Simulation summary

formula & space group & system & theory & remark & result & experimental value \\
\hline
Ga2Al2As3Bi & Pm & Cd substitutional on Al (Cd_Al) (next to 3 As and 1 Bi), with 25% cadmium & DFT-PBE & - & lattice parameter a 7.423 angstrom; lattice constant b 4.169 angstrom; c-axis lattice parameter 7.314 angstrom; mean dopant-site bond length (CN = 4) 2.659 angstrom; ΔV/V (per-atom volumes) 1.881 % & - \\
AlGaNP & P3m1 & - & DFT-PBEsol & - & lattice parameter a 3.459 angstrom; c-axis lattice parameter 5.801 angstrom; ρ 3.914 g cm⁻³; avg. NN distance rNN 2.058 angstrom; minimum nearest-neighbour distance 1.975 angstrom & - \\
Ti3VO8 & Cm & - & DFT-r2SCAN & - & lattice parameter a 12.21 angstrom; lattice constant b 3.741 angstrom; c-axis lattice parameter 6.513 angstrom; ρ 3.766 g cm⁻³; avg. NN distance rNN 1.838 angstrom; conventional unit cell angle β 107.0 ° & - \\
Ni2KSe2 & I4/mmm & Mg substitutional on Ni (Mg_Ni), 1 out of 10 & DFT-r2SCAN & - & lattice parameter a 3.939 angstrom; c-axis lattice parameter 13.24 angstrom; mean dopant-site bond length (CN = 4) 2.534 angstrom; ΔV/V (per-atom volumes) 3.039 % & - \\
ZrHf3O8 & Pmmm & - & DFT-PBEsol & - & lattice parameter a 3.209 angstrom; lattice constant b 6.815 angstrom; c-axis lattice parameter 6.822 angstrom & - \\
SnHfSe4 & P2/m & - & PBE+D3(BJ) & - & lattice parameter a 6.024 angstrom; lattice constant b 3.760 angstrom; c-axis lattice parameter 6.669 angstrom; ρ 6.743 g cm⁻³; avg. NN distance rNN 2.687 angstrom; conventional unit cell angle β 91.67 ° & - \\
ScYSi2O7 & C2 & Fe substitutional on Si (Fe_Si), 1 out of 6 & DFT-PBE & - & lattice parameter a 6.769 angstrom; lattice constant b 8.772 angstrom; c-axis lattice parameter 4.776 angstrom; mean dopant-site bond length (CN = 4) 1.785 angstrom; ΔV/V (per-atom volumes) 1.260 % & - \\
Zn2MgS3 & R3m & - & DFT-PBE & - & lattice parameter a 3.908 angstrom; c-axis lattice parameter 57.53 angstrom & - \\
AlCuAsI & I212121 & - & DFT-PBE & - & lattice parameter a 5.918 angstrom; lattice constant b 5.979 angstrom; c-axis lattice parameter 11.96 angstrom & - \\
In2CuAuO4 & C2/m & - & DFT-PBEsol & - & lattice parameter a 12.08 angstrom; lattice constant b 3.303 angstrom; c-axis lattice parameter 5.691 angstrom; ρ 8.201 g cm⁻³; avg. NN distance rNN 1.991 angstrom; conventional unit cell angle β 98.76 ° & - \\
Cd5Se4Te & Cm & - & DFT-PBE & - & lattice parameter a 7.699 angstrom; lattice constant b 4.445 angstrom; c-axis lattice parameter 18.32 angstrom & - \\
Ba3K & P63/mmc & - & DFT-PBEsol & - & lattice parameter a 8.835 angstrom; c-axis lattice parameter 7.313 angstrom; ρ 3.030 g cm⁻³; avg. NN distance rNN 4.352 angstrom; average distance from K to its 12 nearest neighbors 4.453 angstrom & - \\
SnGeSb4Se8 & - & As substitutional on Se (As_Se) (site 4 of 8) in a sheet, with 12.5% arsenic & DFT-PBE & - & lattice parameter a 3.996 angstrom; lattice constant b 6.995 angstrom; geometric thickness (center to center of the outermost atoms) 10.62 angstrom; mean dopant-site bond length (CN = 3) 2.784 angstrom; ΔA_atom/A_atom -2.077 % & - \\
TaWSSe3 & P3m1 & V substituting for Ta, 1 in 4 & PBE+D3(BJ) & - & lattice parameter a 3.307 angstrom; c-axis lattice parameter 12.48 angstrom; mean dopant-site bond length (CN = 6) 2.460 angstrom; ΔV/V (per-atom volumes) -1.176 % & - \\
NbAsO5 & P4/nmm & Ge substitutional on As (Ge_As), 1 out of 4 & DFT-r2SCAN & - & lattice parameter a 6.726 angstrom; c-axis lattice parameter 4.036 angstrom; mean dopant-site bond length (CN = 4) 1.737 angstrom; ΔV/V (per-atom volumes) 0.063 % & - \\
Fe2SrO3 & Cmmm & - & DFT-PBEsol & - & lattice parameter a 3.843 angstrom; lattice constant b 11.43 angstrom; c-axis lattice parameter 3.465 angstrom; ρ 5.396 g cm⁻³; avg. NN distance rNN 2.015 angstrom; minimum nearest-neighbour distance 1.902 angstrom & - \\
InAl2N3 & P3m1 & - & DFT-PBEsol & - & lattice parameter a 3.243 angstrom; c-axis lattice parameter 15.89 angstrom & - \\
Fe3O4 & I41/amd & - & DFT-PBEsol & not the ground state & lattice parameter a 5.704 angstrom; c-axis lattice parameter 8.063 angstrom & - \\
Hf5CN4 & Immm & Cl substitutional on N (Cl_N) (site 2 of 2), with 25% chlorine & DFT-PBEsol & - & lattice parameter a 3.247 angstrom; lattice constant b 4.401 angstrom; c-axis lattice parameter 20.77 angstrom; mean dopant-site bond length (CN = 6) 2.957 angstrom; ΔV/V (per-atom volumes) 29.03 % & - \\
hexagonal La2O3 & P-3m1 & Sr substitutional on La (Sr_La), with 16.7% strontium & DFT-PBEsol & - & lattice parameter a 3.917 angstrom; c-axis lattice parameter 6.046 angstrom; mean dopant-site bond length (CN = 7) 2.593 angstrom; ΔV/V (per-atom volumes) 0.654 % & - \\
MoSe2 & P63/mmc & P substitutional on Se (P_Se), biaxial ε∥ = -3% on (0001), 6.25% P & PBE+D3(BJ) & - & lattice parameter a 3.180 angstrom; c-axis lattice parameter 12.63 angstrom; mean dopant-site bond length (CN = 3) 2.391 angstrom; ΔV/V (per-atom volumes) -1.834 % & - \\
Nb2PbSrO6 & Fm-3m & - & DFT-r2SCAN & - & lattice parameter a 8.095 angstrom & - \\
half-Heusler NiScSb & F-43m & - & DFT-r2SCAN & - & lattice parameter a 6.083 angstrom & a = 6.07 Å (X-ray diffraction) \\
Hf5C2N3 & C2/m & - & DFT-PBE & - & lattice parameter a 5.635 angstrom; lattice constant b 3.251 angstrom; c-axis lattice parameter 13.36 angstrom & - \\